First-principles data

We ran PBE on TaNb2Fe9 (space group P63mc) and found that its largest local spin magnetic moment μ_spin is 2.640 μ_B.
Experiment gives unstrained CrCl3 (R-3) an ordered moment of 2.86 μB (single crystal, for Cr, 5.5 K, single-crystal neutron diffraction). When rhombohedral CrCl3 (space group R-3) (uniaxially strained by -1.5% along [11-20]) is calculated with rVV10, the largest local spin magnetic moment μ_spin is 2.630 μ_B, the ΔE vs. the undeformed cell is 0.999 meV atom⁻¹ and the uniaxial stress (tension positive) is -0.961 GPa.
When Cr2SnO5 (space group Cmc21) is calculated with PBE+U, the largest local spin magnetic moment μ_spin is 2.970 μ_B.
When Mg2FeAs2O8 (space group P21/c) is calculated with r²SCAN, the largest local spin magnetic moment μ_spin is 3.680 μ_B.
When Lu2FeB4 (space group Ibam) is calculated with PBE, the largest local spin magnetic moment μ_spin is 1.470 μ_B.
When BaFeC2O6 (space group R-3c) is calculated with r²SCAN, the largest local spin magnetic moment μ_spin is 3.670 μ_B.
We ran PBEsol on TaVO4 (space group Pmn21) (remark: doubtful) and found that its largest local spin magnetic moment μ_spin is 1.329 μ_B.
When CrNiFe4O8 (space group Imm2) is calculated with r²SCAN, the largest local spin magnetic moment μ_spin is 4.070 μ_B.